Formula & Symmetry & System & Method & Remark & Theoretical band gap [eV] & experiment \\
\hline
Nb5Sn & Cmmm & (100) surface, 9.2 Å film & HSE06 hybrid DFT & - & 0.00 & - \\
(11-20) PtCaAs surface & #187 & slab thickness = 4.2 Å & HSE06 hybrid DFT & - & 0.00 & bulk PtCaAs (I41md): band gap = 0 eV (a metal, no gap) \\
Zn2Pt3 & - & slab model of the (0001) surface, ~11 Å thick ({111} of the parent cubic lattice), outermost Pt replaced by Rh & HSE06 hybrid DFT & - & 0.00 & - \\
(101) Sn2Cu4Sr surface & #140 & slab thickness = 8.4 Å & r2SCAN meta-GGA & - & 0.00 & - \\
Ag5Zr & #12 & - & HSE06 hybrid DFT & - & 0.00 & - \\
(11-20) CuPt3 surface & #166 & slab thickness = 4.1 Å & AM05 & - & 0.00 & - \\
(10-10) Sn7Ti10 surface & #162 & slab thickness = 14.1 Å & HSE06 hybrid DFT & - & 0.00 & - \\
(100) Al2S3 surface & #12 & slab thickness = 14.9 Å & GW (G₀W₀@r2SCAN) & - & 3.48 & bulk Al2S3 (α, P61): band gap = 4.1 eV (300 K) \\
SnGe5Si2 & I-4 & - & HSE06 hybrid DFT & - & 0.80 & - \\
Al12Ni3CuNb8 & #166 & - & HSE06 hybrid DFT & - & 0.00 & - \\
(010) Ba2N2F surface & #15 & slab thickness = 6.2 Å & BLYP & - & 0.00 & - \\
CsBr2F & #123 & - & HSE06 hybrid DFT & - & 3.26 & - \\
CuAuRb2Te2 & - & slab model of the (100) surface, thickness t ≈ 8 Å (ordered-cell indices), K substitution at the outermost Rb sites & HSE06 hybrid DFT & - & 2.17 & - \\
CrMn2C & Cmcm & (110) surface, 12.6 Å film & DFT (PBEsol) & doubtful & 0.00 & - \\
(101) GaZnHf4 surface & #124 & slab thickness = 8.1 Å & DFT (PBEsol) & - & 0.00 & - \\
(100) SbTeSe surface & #12 & slab thickness = 6.3 Å & mTASK & - & 0.00 & - \\
Mo4VSi3 & #140 & - & r2SCAN+SOC & - & 0.00 & - \\
Ag2CsBr2Cl & #40 & - & HSE06@PBE & - & 3.42 & - \\
Zn4Ag3Co & #123 & - & PBEsol+DMFT & - & 0.00 & - \\
(001) LaLiGe2 surface & #62 & slab thickness = 10.8 Å & DFT (PBEsol) & - & 0.00 & - \\
Al6Cu3Ir & - & slab model of the (11-20) surface, thickness of about 8 Å, with substitution of the outermost Al by Co & HSE06 hybrid DFT & - & 0.00 & - \\
(110) NiNb8 surface & #139 & slab thickness = 6.8 Å & r2SCAN meta-GGA & - & 0.00 & - \\
(110) Cu8Cr surface & #139 & slab thickness = 10.8 Å & r2SCAN meta-GGA & - & 0.00 & - \\
(110) InCsBr3 surface & #225 & slab thickness = 8.0 Å & HSE06 hybrid DFT & - & 2.69 & - \\
BaAl2O4 & Ama2 & - & M05-2X & - & 8.45 & BaAl2O4 (P63): band gap = 5.8 eV (approximate) \\
Cu2MoSe4 & I-42m & sheet, 4 layers & optB86b-vdW & - & 0.92 & - \\
(101) Ru5Ti4Ge surface & #123 & slab thickness = 9.0 Å & HSE06 hybrid DFT & - & 0.00 & - \\
Heusler Co2MnSb & #225 & - & DFT (PBEsol) & - & 0.00 & - \\
Ta4GaSe4S4 & F-43m & - & optB88-vdW & - & 0.00 & - \\
Zr2SrBa3S4Te4 & #38 & - & HSE06 hybrid DFT & - & 0.60 & - \\
Al6Cu2AgNi & #8 & - & optPBE-vdW & - & 0.00 & - \\
(100) Bi2S2Se surface & #71 & slab thickness = 12.2 Å & HISS & doubtful: the cells may differ in a second way, such as a distortion that only some of them made, so their differences needn't come from the stated change & 2.12 & - \\